Simulation summary

crystal; symmetry; case; functional; result; experiment
orthorhombic CaCu₂O₃; Pmmn; +1% (001) biaxial strain; DFT-r2SCAN; "unit-cell edge length a 4.114 Å; b lattice parameter 10.22 Å; lattice parameter c 3.508 Å; density 4.843 g cm⁻³; mean nearest-neighbour (NN) spacing 1.929 Å; minimum first-shell distance around O 1.855 Å"; CaCu2O3 (orthorhombic buckled two-leg ladder, Pmmn): a = 9.949 Å (10 K, Pmmn setting, neutron powder diffraction, on the paper's own axes)
trigonal BaLuP₂O₈; P3̄m1; -1% (0001) biaxial strain; DFT-r2SCAN; "unit-cell edge length a 5.303 Å; lattice parameter c 7.635 Å; density 4.485 g cm⁻³; mean nearest-neighbour (NN) spacing 1.696 Å; minimum first-shell distance around Lu 2.168 Å; maximum distance from Lu to its first-shell neighbors 2.168 Å"; -